With GGA-PBE, we obtain for TaNbP2 (space group P3m1) a DOS within ~0.4 eV of E_F of 0.545 states/eV per atom.
Calculations on Th2Sb2SeO (space group P21/m) (at 3 GPa) with GGA-PBEsol yield a DOS within ~0.4 eV of E_F of 0.495 states/eV per atom.
With GGA-PBE, we obtain for HfWO4 (space group Pc) a DOS within ~0.4 eV of E_F of 0.365 states/eV per atom.
Calculations on LaMg2 (space group P63/mmc) (at the lattice parameters of CaMg2) with r²SCAN+D3(BJ) yield a DOS within ~0.4 eV of E_F of 0.954 states/eV per atom.
With DFT-LDA, we obtain for ZrPtSi2 (space group Pmma) a DOS within ~0.4 eV of E_F of 0.517 states/eV per atom.
With PBE+D2, we obtain for Ga2InB3As6 (space group P3m1) a DOS within ~0.4 eV of E_F of 0.392 states/eV per atom.
Calculations on Ti6VSiC4 (space group P-6m2) (+3% equibiaxial strain in (10-10), other strain components zero) with SCAN yield a DOS within ~0.4 eV of E_F of 0.459 states/eV per atom, a spin polarization around the Fermi energy of 11.20 % and a largest single-site spin moment (m_max) of 1.693 μB.
With GGA-PBEsol, we obtain for La4C2N5 (space group C2/m) a DOS within ~0.4 eV of E_F of 0.254 states/eV per atom.
Calculations on Pb2SnNb3O9 (space group P-3m1) (-0.8% (0001) biaxial strain) with r²SCAN yield a DOS within ~0.4 eV of E_F of 0.359 states/eV per atom, an E_strain of 0.355 meV per atom and an average in-plane normal stress (+ tensile, − compressive) of -0.522 GPa.
Calculations on Cu4BiAs3S4 (space group Pm) (-0.8% biaxial strain in the (001) plane) with RPBE+D3 (remark: doubtful: the average over energy may be far from the value at the Fermi level itself, and can even change the other way) yield a DOS within ~0.4 eV of E_F of 0.122 states/eV per atom.
In the lab, PtCo (P4/mmm) shows an ordered moment of 1.7 μB (for Co, on a powder). With GGA-PBEsol, we obtain for L11 PtCo (space group R-3m) (remark: not the ground state) a DOS within ~0.4 eV of E_F of 1.487 states/eV per atom and a largest single-site spin moment (m_max) of 1.750 μB.
With DFT-LDA, we obtain for Ti2SSe3 (space group P-3m1) (P-3m1-type order, 25% pairs of dissimilar atoms) a DOS within ~0.4 eV of E_F of 0.331 states/eV per atom.
With PBE+D3, we obtain for In7AlN7As (space group Pm) a DOS within ~0.4 eV of E_F of 0.061 states/eV per atom.
Calculations on W2Ta2SSe7 (space group P3m1) with rev-vdW-DF2 yield a DOS within ~0.4 eV of E_F of 0.362 states/eV per atom.
With DFT-LDA, we obtain for Bi3Sb3Se4S2 (space group P3m1) (at 3 GPa) a DOS within ~0.4 eV of E_F of 0.159 states/eV per atom.
With GGA-PBEsol, we obtain for MnFe5Ni6 (space group P4/mmm) a DOS within ~0.4 eV of E_F of 0.968 states/eV per atom, a spin polarization around the Fermi energy of -4.30 % and a largest single-site spin moment (m_max) of 2.495 μB.